We ran r²SCAN on Sr₄FeSe₅ (strontium iron selenide) in #12 and found that its density is 4.57 g/cm³, its energy above competing phases is 90 meV/atom and its cohesive energy is 4.34 eV/atom.
We ran r2SCAN+rVV10 on Al3AsO6 in R-3 and found that its shear modulus is 51 GPa and its Young's modulus is 125 GPa.
When Ag₃CuI₄ (silver copper iodide) in #215 is calculated with HSE, the calculated least direct gap is 2.43 eV, the density is 5.44 g/cm³ and the energy above competing phases is 6 meV/atom.
Experiment gives BaS2 (C2/c) a density of 3.84 g/cm³ (YbS2 type, single crystal, X-ray density, X-ray diffraction). When BaS2 in C2/c is calculated with r²SCAN, the density is 3.74 g/cm³, the energy above competing phases is -8 meV/atom and the cohesive energy is 4.32 eV/atom.
We ran r2SCAN+rVV10 on KTl₈InS₆ (potassium thallium indium sulfide) in #87 and found that its volume is 27.2 Å³/atom.
When LiAg₂F₄ (lithium silver fluoride) in #82 is calculated with HSE, the calculated least direct gap is 2.02 eV and the density is 4.58 g/cm³.
We ran G0W0 from r2SCAN on LaBiO2Te in Pnma (start: r²SCAN) and found that its least direct gap by G0W0 from r2SCAN is 2.40 eV and its excess of the least direct gap over the band gap by G0W0 from r2SCAN is 0.28 eV.
We ran r2SCAN+rVV10 on TaI₂Cl₂ in #71 and found that its density is 5.57 g/cm³, its energy above competing phases is -22 meV/atom and its cohesive energy is 3.89 eV/atom.
When RbMgI3 in Pm-3m is calculated with r²SCAN, the net moment is 0.00 μB/atom.
In the lab, BaYAgSe3 (Cmcm) shows a volume of 26.36 Å³/atom (diffraction). We ran HSEsol on BaYAgSe₃ (barium yttrium silver selenide) in #63 and found that its volume is 26.1 Å³/atom.
When Co₂(TeO₃)Cl₂ in #11 is calculated with r2SCAN+U+rVV10, the volume is 16.5 Å³/atom.
When Na4IrO4 in I4/m is calculated with r²SCAN, the calculated band gap is 1.06 eV.
Experimentally, HfVF6 (Fm-3m) has a volume of 16.25 Å³/atom (diffraction). When HfVF₆ (hafnium vanadium fluoride) in #148 is calculated with r2SCAN+U, the volume is 16.1 Å³/atom.
In the lab, CuI (F-43m) shows a density of 5.59 g/cm³ (marshite). When gamma-CuI in #216 is calculated with vdW-DF-cx, the density is 5.91 g/cm³ and the energy above competing phases is 33 meV/atom.
Experimentally, SnO2 (cassiterite, P42/mnm) has a density of 6.95 g/cm³ (single crystal). Experimentally, SnO2 (tetragonal, P42/mnm) has a cohesive energy of 4.7372 eV per atom (0 K). We ran GGA-PBE on scrutinyite-type SnO₂ and found that its density is 6.76 g/cm³, its energy above competing phases is 18 meV/atom and its cohesive energy is 4.73 eV/atom.
When KCu₂NbSe₄ (potassium copper niobium selenide) in #40 is calculated with r2SCAN+rVV10, the bulk modulus is 27 GPa.